compound	symmetry	case	theory	remark	result	measured
YIrO5	C2/c	P substituting for O (site 1 of 3), 1 in 20	DFT-LDA	doubtful: it includes the strain energy of another functional's geometry	ΔE_sub 1.90 eV	-
orthorhombic AuCuSn₈	C222	-	r2SCAN meta-GGA	-	avg. distance from Cu to its 8 NNs 2.787 angstrom	-
NbVAl2	P4/mmm	neutral Al vacancy, 32-atom cell	r2SCAN meta-GGA	-	DOS within ~0.4 eV of E_F 0.663 states/eV per atom	-
monoclinic Cu₂O₈Ti₃	C2/m	-	M08-SO	not the ground state	calculated max. energy gap near E_F 7.234 eV; calculated HOMO-LUMO energy gap ΔE_HL 7.234 eV; highest spin magnetic moment among all atomic sites 0.834 μB	-
rhombohedral Cu₆Ta₇	R-3m	tantalum-site zirconium (ZrTa) (12-fold site), 1 in 28	r2SCAN+SOC	-	DOS within ~0.4 eV of E_F 0.727 states/eV per atom	-
AuCuRb₂Te₂	-	(100) film, about 8 Å thick (on the ordered crystal's own axes), with K for the outermost Rb	HISS	-	EA 2.25 eV	-
trigonal AlLaSi₂(11-20) slab	P-3m1	6.2 Å film	r2SCAN meta-GGA	doubtful	DOS within ~0.2 eV of E_F 0.272 states/eV per atom	-
BiInS	-	sulfur-site tellurium (TeS) in a sheet, 1 in 12	DFT (PBEsol)	-	ΔE_sub 0.47 eV	-
RhCo2NiAl4	R-3m	Pb substituting for Al (8-fold site), 3.57% Pb	DFT (PBEsol)	-	DOS within ~0.4 eV of E_F 0.507 states/eV per atom; spin polarisation near the Fermi level 0.70 %; net magnetic moment of the simulation cell (spin only) 9.213 μB; highest spin magnetic moment among all atomic sites 0.541 μB	-
orthorhombic BiInSe₃(010) slab	Pnma	4.1 Å film	HSE12s	-	calculated band gap 2.47 eV	BiInSe3 (alloy, R-3m): band gap 0.85 eV (film, optical)
InGa3N3As	Cm	-	MACE-MPA-0 (machine-learned potential)	-	lowest zone-center optical phonon frequency (negative if imaginary) 83.75 cm-1	-
TaRu3	P63/mmc	-	DFT (PBEsol)	-	volume 14.3 Å^3/atom	-
monoclinic Al₂Ga₂NP₃	Pm	nitrogen-site arsenic (AsN) (next to 2 Al and 2 Ga), 1 in 4	DFT (PBEsol)	-	ΔE_sub -0.02 eV	-
BaYPt2	P4/mmm	(110) surface, 10.1 Å film	HSE06 hybrid DFT	-	electron work function 2.43 eV	-
tetragonal distrontium iridium tetroxide	I4/mmm	-	r2SCAN meta-GGA	-	unit cell dimension a 3.913 angstrom; unit-cell edge length c 12.66 angstrom; crystallographic density D_x 7.392 g/cm^3; average nearest-neighbour interatomic distance 2.119 angstrom; avg. distance from Ir to its 6 NNs 1.990 angstrom	a = 3.89, c = 12.92 Å (K2MgF4 type)
orthorhombic AgCuNiSn(010) slab	Ama2	8.9 Å film	HSE06 hybrid DFT	doubtful	DOS within ~0.2 eV of E_F 0.340 states/eV per atom	-